DFT results

When BaZnO2 [Cmcm] is calculated with DD-RSH-CAM+SOC, the calculated bandgap is 5.30 eV. When wurtzite CdSe [P63mc] (at 4 GPa) is calculated with Stillinger-Weber (force field), the V/N is 25.9 Å^3/atom. In experiments on CdSe (P63mc) at ambient pressure, the volume is 28.05 Å³/atom (diffraction). When MgCd3SeTe3 [R3m] is calculated with GGA-PBEsol, the lowest optical-branch frequency at the BZ center (negative for an imaginary mode) is 23.72 cm-1. When SrVP2O8 [C2/m] is calculated with r²SCAN+D3(BJ)-ATM, the largest atomic spin magnetic moment is 0.859 μ_B. We ran HSE on Cs2MgC2O6 [R-3m] and found that its V/N is 16.9 Å^3/atom. We ran SOGGA11 on MgMnC2O6 [R-3] ((10-10) biaxial strain, ε = -1%) and found that its largest atomic spin magnetic moment is 4.594 μ_B. We ran PBEsol+DMFT on CrIr3 [Pm-3m] and found that its maximum PM-phase persistent d-shell moment is 1.094 μ_B, its largest equal-time local magnetic moment of any d shell is 2.305 μ_B and its quasi-particle mass in units of the bare band mass is 1.779. We ran WC on HfNi4Cu [F-43m] (remark: doubtful: it includes the strain energy of another functional's geometry) and found that its enthalpy of formation is -0.40 eV atom⁻¹. We ran DFT-LDA on BaCaRh2Ge2 [P4mm] and found that its V/N is 22.4 Å^3/atom. When GeTiO4 [Cc] ((100) biaxial strain, ε = +1%) is calculated with GGA-PBEsol (remark: without LO-TO splitting), the highest phonon wavenumber at q = 0 (without LO–TO splitting) is 1003 cm-1. We ran r²SCAN+rVV10 on Pd2P [Fm-3m] (constrained to the Cu2P lattice) and found that its calculated bandgap is 0.00 eV. We ran DFT-LDA on TlMgScCl6 [P312] and found that its calculated bandgap is 2.94 eV. We ran r²SCAN on La2CuZn [Pmm2] and found that its enthalpy of formation is -0.22 eV atom⁻¹. When YNbO4 [P2/c] (under uniaxial strain of -2.4% in the [100] direction) is calculated with GGA-PBEsol, the elastic strain energy is 5.191 meV/atom and the axial stress under uniaxial loading (tensile positive) is -5.694 GPa. When Sr2MnPbTe4 [P2/m] (constrained to the Sr2CaPbTe4 lattice) is calculated with PET-OMat-S (machine-learned potential) (remark: without LO-TO splitting), the highest phonon wavenumber at q = 0 (without LO–TO splitting) is 128 cm-1. When HfTi5Mo2Ga4 [C2/m] (+2.4% biaxial strain in the (001) plane) is calculated with HSE, the average DOS within approximately ±0.4 eV of the Fermi level is 0.364 states/eV per atom, the elastic strain energy is 15.95 meV/atom and the average in-plane stress (σ_xx + σ_yy)/2 (tensile > 0) is 6.296 GPa. We ran GLLB-SC on ZnSiN2 [R-3m] and found that its m_h* (harmonic average over directions) is 0.689 mₑ. When Li4AuNI2 [Immm] is calculated with GGA-PBEsol, the V/N is 20.6 Å^3/atom. We ran PET-MAD-S 1.6 (machine-learned potential) on Cs2PbF6 [P-3m1] (pressure: 1.5 GPa) and found that its V/N is 18.8 Å^3/atom. We ran GGA-PBEsol on FrGaO2 [I-42d] ((001) biaxial strain, ε = -3.6%) and found that its elastic strain energy is 12.13 meV/atom and its average in-plane stress (σ_xx + σ_yy)/2 (tensile > 0) is -2.892 GPa. When Zr2N2O [I4/mmm] is calculated with HSE, the calculated bandgap is 2.71 eV. We ran r²SCAN+D3(BJ) on HfZrSe2Te2 [P-3m1] and found that its V/N is 27.9 Å^3/atom. When In3AlAs2Bi2 [P3m1] is calculated with GGA-PBEsol, the elastic tensor component C44 is 14.47 GPa, the Poisson's ratio (Hill) is 0.334, the polycrystalline longitudinal elastic wave velocity v_l is 3.276 km s⁻¹, the polycrystalline shear wave velocity is 1.637 km s⁻¹ and the Θ_D (elastic) is 173.5 K. We ran r²SCAN on Ag4Zn2InGa [Cmmm] (remark: without LO-TO splitting) and found that its highest phonon wavenumber at q = 0 (without LO–TO splitting) is 171 cm-1. When Ta3Pd [Pm-3n] is calculated with HSE, the average DOS within approximately ±0.2 eV of the Fermi level is 0.624 states/eV per atom. When MgCdO2 [I-42d] is calculated with r²SCAN, the calculated direct band gap is 1.673 eV. When IrPtAl2 [P4/mmm] is calculated with HSE, the V/N is 13.8 Å^3/atom. We ran WC on Zr5Mo [C2/m] ((001) biaxial strain, ε = -1.2%) and found that its average DOS within approximately ±0.2 eV of the Fermi level is 1.314 states/eV per atom. We ran GGA-PBEsol on Sn2AuI7 [P-1] and found that its bulk modulus K is 15 GPa. We ran r²SCAN on Ga2AlAs3 [P3m1] (pressure: 2 GPa) (remark: without LO-TO splitting) and found that its highest phonon wavenumber at q = 0 (without LO–TO splitting) is 381 cm-1. We ran GGA-PBEsol on SnPtTe4 [Imma] and found that its average DOS within approximately ±0.4 eV of the Fermi level is 0.472 states/eV per atom, its G_Hill is 13.23 GPa, its modulus of elasticity (Hill average) is 33.59 GPa, its Poisson's ratio (Hill) is 0.270, its polycrystalline longitudinal elastic wave velocity v_l is 2.362 km s⁻¹ and its polycrystalline shear wave velocity is 1.326 km s⁻¹. When InGa3Al2N6 [C222] is calculated with PET-OMAD-S+D3(BJ) (machine-learned potential), the G_Hill is 88.70 GPa, the modulus of elasticity (Hill average) is 229.2 GPa, the Poisson's ratio (Hill) is 0.292, the Vickers hardness (empirical model) is 13.39 GPa, the polycrystalline longitudinal elastic wave velocity v_l is 7.365 km s⁻¹ and the polycrystalline shear wave velocity is 3.992 km s⁻¹.